DFT results

Q: What does PET-OMAD-S (machine-learned potential) give for Sn₅SeTe₄ (I4/mmm)?
A: The elastic constant C44 is 9.25 GPa, the Poisson's ratio from the Hill-averaged bulk and shear moduli is 0.298, the longitudinal sound velocity v_l (polycrystalline) is 3.393 km s⁻¹, the polycrystalline shear wave velocity is 1.821 km s⁻¹ and the elastic-constant Debye temperature T_D is 194.6 K.

Task: estimate the EAM (force field) result for hcp Au (P63/mmc).
Answer: elastic constant C44 21.67 GPa, Poisson's ratio from the Hill-averaged bulk and shear moduli 0.419, longitudinal sound velocity v_l (polycrystalline) 3.258 km s⁻¹, polycrystalline shear wave velocity 1.217 km s⁻¹ and elastic-constant Debye temperature T_D 159.8 K
In the lab, Au (Fm-3m) shows a Poisson's ratio of 0.44 (polycrystal, 295 K), a longitudinal speed of sound of 3.24 km/s (approximate) and a transverse speed of sound of 1.2 km/s (polycrystal, 295 K). In the lab, Au (fcc, Fm-3m) shows a Debye temperature of 165 K.

Task: estimate the PET-OMat-S (machine-learned potential) result for Sc₅In₂N₇ (I4/mmm).
Answer: elastic constant C44 130.4 GPa, Poisson's ratio from the Hill-averaged bulk and shear moduli 0.223, longitudinal sound velocity v_l (polycrystalline) 7.955 km s⁻¹, polycrystalline shear wave velocity 4.752 km s⁻¹ and elastic-constant Debye temperature T_D 684.2 K

Task: estimate the PBE result for B1 hafnium nitride.
Answer: elastic constant C44 114.6 GPa, Poisson's ratio from the Hill-averaged bulk and shear moduli 0.261, longitudinal sound velocity v_l (polycrystalline) 5.938 km s⁻¹, polycrystalline shear wave velocity 3.377 km s⁻¹ and elastic-constant Debye temperature T_D 491.5 K
Experimentally, it has a C44 of 150 GPa (295 K, neutron scattering), a Poisson's ratio of 0.28 (sound velocity) and a Debye temperature of 421 K (B1, calorimetric, computed per mole of metal atoms only, low-temperature specific heat).

Task: estimate the PET-OMat-S (machine-learned potential) result for TaNb₃Co₈ (R3m).
Answer: elastic constant C44 105.5 GPa, Poisson's ratio from the Hill-averaged bulk and shear moduli 0.269, longitudinal sound velocity v_l (polycrystalline) 5.921 km s⁻¹, polycrystalline shear wave velocity 3.330 km s⁻¹ and elastic-constant Debye temperature T_D 473.5 K

Q: What does GFN1-xTB (tight binding) give for 4H-carbon?
A: The elastic constant C44 is 454.7 GPa, the Poisson's ratio from the Hill-averaged bulk and shear moduli is 0.135, the empirical-model Hv is 77.14 GPa, the longitudinal sound velocity v_l (polycrystalline) is 18.39 km s⁻¹, the polycrystalline shear wave velocity is 11.95 km s⁻¹ and the elastic-constant Debye temperature T_D is 2200 K.
Measurements on C (cubic, Fd-3m) find a longitudinal speed of sound of 18.2 km/s and a transverse speed of sound of 12.304 km/s (0 K). Measurements on C (diamond, Fd-3m) find a Poisson's ratio of 0.07 (298 K), a microindentation hardness of 100 GPa and a Debye temperature of 2200 K (single crystal, calorimetric).

Q: What does MACE-MPA-0 (machine-learned potential) give for Ruddlesden-Popper strontium orthotitanate?
A: The elastic constant C44 is 64.73 GPa.

Q: What does PBEsol give for ScGaO₃ (P6₃cm)?
A: The elastic constant C44 is 110.9 GPa, the Poisson's ratio from the Hill-averaged bulk and shear moduli is 0.302, the longitudinal sound velocity v_l (polycrystalline) is 7.832 km s⁻¹, the polycrystalline shear wave velocity is 4.168 km s⁻¹ and the elastic-constant Debye temperature T_D is 626.8 K.

Q: What does EAM (force field) give for FeCu (R3̄m)?
A: The elastic constant C44 is 31.12 GPa.

Task: estimate the PBEsol result for Ga₃NP₂ (P3m1) (remark: doubtful).
Answer: elastic constant C44 49.70 GPa, Poisson's ratio from the Hill-averaged bulk and shear moduli 0.275, empirical-model Hv 7.917 GPa, longitudinal sound velocity v_l (polycrystalline) 6.046 km s⁻¹, polycrystalline shear wave velocity 3.370 km s⁻¹ and elastic-constant Debye temperature T_D 433.7 K

Task: estimate the Stillinger-Weber (force field) result for CdZn₅STe₅ (P3m1).
Answer: elastic constant C44 21.43 GPa, Poisson's ratio from the Hill-averaged bulk and shear moduli 0.327, longitudinal sound velocity v_l (polycrystalline) 3.957 km s⁻¹, polycrystalline shear wave velocity 2.007 km s⁻¹ and elastic-constant Debye temperature T_D 221.7 K

Q: What does PET-OMat-S (machine-learned potential) give for Hf₃W₃CN₅ (P3m1)?
A: The elastic constant C44 is 172.4 GPa, the Poisson's ratio from the Hill-averaged bulk and shear moduli is 0.322, the longitudinal sound velocity v_l (polycrystalline) is 5.555 km s⁻¹, the polycrystalline shear wave velocity is 2.850 km s⁻¹ and the elastic-constant Debye temperature T_D is 426.5 K.

Q: What does PBE give for copper (Cu)?
A: The elastic constant C44 is 77.39 GPa, the Poisson's ratio from the Hill-averaged bulk and shear moduli is 0.341, the longitudinal sound velocity v_l (polycrystalline) is 4.935 km s⁻¹, the polycrystalline shear wave velocity is 2.426 km s⁻¹ and the elastic-constant Debye temperature T_D is 353.7 K.
In the lab, it shows a C44 of 75.3 GPa (fcc), a Poisson's ratio of 0.33 (polycrystal, cast), a longitudinal speed of sound of 5 km/s (298 K), a transverse speed of sound of 2325 m/s (298 K, annealed) and a Debye temperature of 315 K (fcc, mean value).

Task: estimate the PBE result for fcc lithium.
Answer: elastic constant C44 11.36 GPa and Poisson's ratio from the Hill-averaged bulk and shear moduli 0.324
When Li (Im-3m) is measured, the Poisson's ratio is 0.35 (298 K, Hill average of elastic constants measured by nanoindentation).

Q: What does AM05 give for molybdenum (Mo)?
A: The elastic constant C44 is 108.5 GPa, the Poisson's ratio from the Hill-averaged bulk and shear moduli is 0.305, the longitudinal sound velocity v_l (polycrystalline) is 6.624 km s⁻¹, the polycrystalline shear wave velocity is 3.509 km s⁻¹ and the elastic-constant Debye temperature T_D is 469.6 K.
In experiments on it, the C44 is 110 GPa (single crystal, 293 K, ultrasonic), the Poisson's ratio is 0.307, the longitudinal speed of sound is 6.44 km/s (polycrystal), the transverse speed of sound is 3505 m/s (293 K) and the Debye temperature is 460 K (calorimetric, natural isotopic composition).

Task: estimate the rSCAN result for Ag (Fm-3m).
Answer: elastic constant C44 47.25 GPa, Poisson's ratio from the Hill-averaged bulk and shear moduli 0.367, longitudinal sound velocity v_l (polycrystalline) 3.765 km s⁻¹, polycrystalline shear wave velocity 1.725 km s⁻¹ and elastic-constant Debye temperature T_D 224.0 K
Measurements on it find a C44 of 46.1 GPa (single crystal), a Poisson's ratio of 0.367 (isotropic), a longitudinal speed of sound of 3.71 km/s, a transverse speed of sound of 1.66 km/s (polycrystal) and a Debye temperature of 215 K (fcc, 298 K).

Q: What does EAM (force field) give for Co₂PtNi₂ (R3m)?
A: The elastic constant C44 is 56.55 GPa.

Task: estimate the MACE-MPA-0 (machine-learned potential) result for AgZn₂OH₃ (P4/mmm).
Answer: elastic constant C44 7.07 GPa

Task: estimate the MACE-MPA-0 (machine-learned potential) result for PbCaO₂ (P6̄m2).
Answer: elastic constant C44 19.47 GPa

Q: What does SevenNet-0 (machine-learned potential) give for TaAl (P4/mmm)?
A: The elastic constant C44 is 73.13 GPa, the Poisson's ratio from the Hill-averaged bulk and shear moduli is 0.410, the longitudinal sound velocity v_l (polycrystalline) is 4.725 km s⁻¹, the polycrystalline shear wave velocity is 1.841 km s⁻¹ and the elastic-constant Debye temperature T_D is 243.2 K.

Task: estimate the PET-OMat-S (machine-learned potential) result for Fe₃Co₂Ni (P4/mmm).
Answer: elastic constant C44 105.5 GPa

Q: What does PBE give for CsCl-type ZrRu?
A: The elastic constant C44 is 63.75 GPa, the direction-averaged Drude plasma frequency is 4.690 eV, the ⟨ρλ⟩ (orientational average) is 17.04 10⁻¹⁶ Ω m², the Poisson's ratio from the Hill-averaged bulk and shear moduli is 0.309, the longitudinal sound velocity v_l (polycrystalline) is 5.635 km s⁻¹ and the polycrystalline shear wave velocity is 2.961 km s⁻¹.

Q: What does PBEsol give for MoAl₃ (I4/mmm)?
A: The elastic constant C44 is 96.44 GPa.

Task: estimate the PET-OMat-S (machine-learned potential) result for TaAl₅C₄Si₂ (P3̄m1).
Answer: elastic constant C44 24.51 GPa